First-principles data

When LiBO₂ [C2] is calculated with r²SCAN+rVV10, the cell volume per atom is 8 A^3/atom. Experimentally, LiBO2 (P21/c) has a volume of 9.26 Å³/atom (diffraction). We ran r2SCAN meta-GGA on IrB [P-6m2] and found that its cell volume per atom is 11 A^3/atom. When RhReSb₂Te₂ [P2₁] is calculated with r2SCAN meta-GGA, the cell volume per atom is 23 A^3/atom. We ran optB86b-vdW on MgHgBr4 [R-3m] and found that its cell volume per atom is 28 A^3/atom. When Y₂ON [I4₁/amd] is calculated with r2SCAN meta-GGA, the cell volume per atom is 14 A^3/atom. When TaPtIn [F-43m] is calculated with r2SCAN meta-GGA, the cell volume per atom is 20 A^3/atom. We ran r²SCAN+U on Cs₂LiCoF₆ [P3̄m1] and found that its cell volume per atom is 16 A^3/atom. We ran r2SCAN meta-GGA on CsBiO₂ [C2/c] and found that its cell volume per atom is 25 A^3/atom. When NdScNi₄ [F4̄3m] is calculated with r2SCAN meta-GGA, the cell volume per atom is 15 A^3/atom. When HfWB₄ [Immm] is calculated with DFT (PBEsol), the cell volume per atom is 9 A^3/atom. We ran r2SCAN meta-GGA on BaTeF₆ [Fdd2] and found that its cell volume per atom is 16 A^3/atom. In experiments on it, the volume is 16.11 Å³/atom (diffraction). When NaScSe₂ [R3̄m] is calculated with HSE06+D3, the cell volume per atom is 22 A^3/atom. We ran r2SCAN meta-GGA on ordered CuAs₁.₅P₀.₅ [R3̄] and found that its cell volume per atom is 17 A^3/atom. When ScHfZr₂ [P6̄m2] is calculated with DFT (PBE), the cell volume per atom is 23 A^3/atom. When In₂ZrBr₆ [Fm3̄m] is calculated with r2SCAN meta-GGA, the cell volume per atom is 33 A^3/atom. We ran r²SCAN+rVV10 on CsGaI₄ [P4/n] and found that its cell volume per atom is 43 A^3/atom. When NaCuZrS₃ [Cmcm] is calculated with r²SCAN+rVV10, the cell volume per atom is 19 A^3/atom. We ran r²SCAN+rVV10 on Rb₃H₂(OH) [P2/m] and found that its cell volume per atom is 21 A^3/atom. We ran DFT (PBE) on ScNi₂Al [Fm3̄m] and found that its cell volume per atom is 14 A^3/atom. When Zn2I3Cl [C2] is calculated with r²SCAN+rVV10, the cell volume per atom is 34 A^3/atom. We ran r²SCAN+rVV10 on InMo₃Te₃ [P6₃/m] and found that its cell volume per atom is 25 A^3/atom. We ran r2SCAN meta-GGA on YPtAs [F-43m] and found that its cell volume per atom is 21 A^3/atom. We ran r²SCAN+rVV10 on K2CuSb [Cmcm] and found that its cell volume per atom is 32 A^3/atom. When Zr₂SnSb₃ [P4̄m2] is calculated with DFT (PBEsol), the cell volume per atom is 23 A^3/atom.